| crystal | space group | system | experimental value | functional | remark | result |
|---|---|---|---|---|---|---|
| Ti-Nb compound TiNb3 | Immm | - | - | r²SCAN | - | average volume per atom 17.8 Å3/atom |
| BaCd2As2 (barium cadmium arsenide) | Pnma | wavelength: 940, thickness: 600, diameter: 5, bias: 1.2, gap: HSE06, bands: hse06 | - | a photodiode's simulation (drift-diffusion, with HSE06's gap and carriers and r²SCAN's spectrum) | - | photodiode 3 dB bandwidth 44.44 GHz; quantum efficiency η at λ = 940 nm 97 %; bandwidth × quantum efficiency 43.05 GHz; saturation photocurrent per unit area 20411.4 A/cm² |
| D1a WNi4 | - | compare: elements | volume = 11.67 Å³/atom (diffraction) | GGA-PBEsol | - | V0 (PBEsol) 11.27 Å3/atom; PBEsol formation enthalpy ΔHf at 0 K -0.133 eV/atom |
| Li4ON2 | Imm2 | - | - | GGA-PBEsol | - | ρ 1.82 g/cm3; energy above the convex hull of competing phases 151 meV per atom; electronic density of states at the Fermi level N(EF) 0.07 per eV per atom |
| CuBSe2 | P-4m2 | (111) face | - | r²SCAN | - | specific surface energy 0.30 J m-2 |
| Ge3SbTe2 | P-3m1 | (01-11) face | - | r²SCAN+rVV10 | - | specific surface energy 0.44 J m-2 |
| WOF3 | P212121 | - | - | r²SCAN+U | - | total magnetic moment per atom 0.00 Bohr magnetons per atom |
| Lu2Cu6ScIn3O12 | P-31m | temperature: 300, grain: 50 | - | Boltzmann equation in PET-MAD, on a structure that the potential relaxed and DFT didn't | - | thermal-conductivity-weighted median phonon mean free path at 300 K from the BTE with a machine-learning interatomic potential 123.5 nm; aa component of the lattice thermal conductivity tensor at 300 K (phonon Boltzmann equation, ML interatomic potential) 12.09 W m⁻¹ K⁻¹; κph,b (300 K, MLIP + BTE) 12.09 W m⁻¹ K⁻¹; mean LTC in 50 nm grains at 300 K from Boltzmann transport calculations using a machine-learned force field 4.22 W m⁻¹ K⁻¹ |
| LiFe2Rh3O8 (lithium iron rhodium oxide) | P4332 | temperature: 300, grain: 50 | - | r²SCAN+U | without scattering by spins | lattice thermal conductivity along the most conductive direction at 300 K (BTE, r2SCAN+U) 23.87 W m⁻¹ K⁻¹; κl,avg (300 K, isotopically pure, BTE, r²SCAN+U) 23.91 W m⁻¹ K⁻¹; lattice thermal conductivity along the a axis at 300 K from the Boltzmann transport equation with r2SCAN+U 23.87 W m⁻¹ K⁻¹; lattice thermal conductivity along the b axis at 300 K (BTE, r2SCAN+U) 23.87 W m⁻¹ K⁻¹; phonon thermal conductivity in the c direction at 300 K from the BTE with r2SCAN+U force constants 23.87 W m⁻¹ K⁻¹ |
| L12 MnNi3 | - | - | - | r²SCAN, with independent particles | - | extinction coefficient κ of the film at a wavelength of 193 nm 1.92; film refractive index at 193 nm 0.98 |
| Ag-Zn compound Ag4Zn | Pnma | - | - | r²SCAN | - | total magnetic moment per atom 0.00 Bohr magnetons per atom |
| FeV3O8 | P1 | - | - | r²SCAN+U | - | maximum local moment m_max 3.95 Bohr magnetons; Js 0.29 T; E(lowest non-FM order) − E(FM) -35 meV per magnetic atom |